1. Mg2In6N (Fm-3m): PET-MAD-S 1.6 (machine-learned potential) volume per atom 23 Å3/atom
2. MgZn$_5$ (P-62m, no. 189): PET-OMat-S (machine-learned potential) volume per atom 16 Å3/atom
3. Zr$_4$Ta$_4$TeSe$_3$ (I4mm, no. 107): r2SCAN+D3(BJ) formation energy from the elements -0.8 eV per atom
4. ScMn$_3$Ag$_{12}$ (P4/mmm, no. 123): MACE-MPA-0 (machine-learned potential) (remark: not the ground state) bulk modulus B 82 GPa
5. Pt3AuCd4 (P4/mmm): PET-OMAD-S (machine-learned potential) bulk modulus B 143 GPa
6. Fe8Al3 (R-3m), no spin: DFT (r2SCAN) unit cell dimension a 3.919 Å, c-axis lattice parameter 26.96 Å, density 7.331 g/cm³, mean distance to the closest neighbouring atom 2.397 Å
7. Zr$_3$Ru$_2$Si$_4$ (C2/m, no. 12): BLYP calculated VBM–CBM gap 0.0 eV
8. YNi$_4$Si$_6$ (I-42m, no. 121): rev-vdW-DF2 density of states N(E) averaged over approximately E$_F$ ± 0.4 eV 0.407 states/eV per atom
9. Pd2In3 (P-3m1), -1.2% biaxial strain in the (0001) plane: DFT (r2SCAN) unit cell dimension a 4.506 Å, c-axis lattice parameter 5.615 Å, density 9.375 g/cm³, mean distance to the closest neighbouring atom 2.750 Å, minimum first-shell coordination distance d$_{min}$ of Pd 2.737 Å, longest Pd–neighbour distance in the first coordination sphere 3.109 Å; vs experimental value: unstrained Pd2In3 (D5_13, P-3m1): a = 4.52, c = 5.49 Å
10. Sc$_2$InGa$_2$N$_5$ (P-1, no. 2), P-1-ordered, unlike-pair fraction 56%: AM05 (remark: doubtful: it includes the strain energy of another functional's geometry) energy per atom referenced to the C2/m atomic arrangement -1.079 meV per atom
11. Ce$_2$PdPt$_5$Al$_4$ (Cmmm, no. 65), lattice fixed to that of Ca$_2$PdPt$_5$Al$_4$: hybrid DFT (HSE06) magnetic moment per atom 0.2 Bohr magnetons per atom
12. GaAl$_4$N$_2$P$_3$ (I-4m2, no. 119): DFT-PBEsol R at 589 nm 28.12 %, refractive index at 589 nm 3.227, imaginary part of the refractive index at 589 nm 0.301, refractive index at 193 nm 2.169, imaginary part of the refractive index at 193 nm 2.549
13. Ge2As2Te5 (P-3m1): r2SCAN+rVV10 unit cell dimension a 4.115 Å, c-axis lattice parameter 16.88 Å, density 6.261 g/cm³, mean distance to the closest neighbouring atom 2.888 Å, minimum first-shell coordination distance d$_{min}$ of As 2.830 Å, longest As–neighbour distance in the first coordination sphere 3.016 Å; vs experimental value: a = 4.084, c = 17.01 Å (trigonal), density 6.3 g/cm³ (trigonal, X-ray density)
14. BaFeRhO$_6$ (P312, no. 149): DFT-PBEsol (remark: doubtful) volume per atom 14 Å3/atom
15. B2 CoGa, pressurized to 5 GPa: DFT (LDA) volume per atom 11 Å3/atom; vs experimental value: CoGa (Pm-3m) at ambient pressure: volume 11.92 Å³/atom (diffraction)
16. C10H7F2N3O (P-1): HSE03 (remark: doubtful) hole effective mass (harmonic mean over directions) 2.412 m₀